Computed values

orthorhombic Ti2N2ClBr (Pmm2, #25), +1.5% biaxial strain parallel to (001) by MACE-MPA-0+D3(BJ) (machine-learned potential) → lowest zone-center optical phonon frequency (negative if imaginary) 83.85 cm-1
rock-salt LaN (Fm-3m) by MS2 → average volume per atom 18 A^3/atom; vs experiment: volume = 18.30 Å³/atom (diffraction)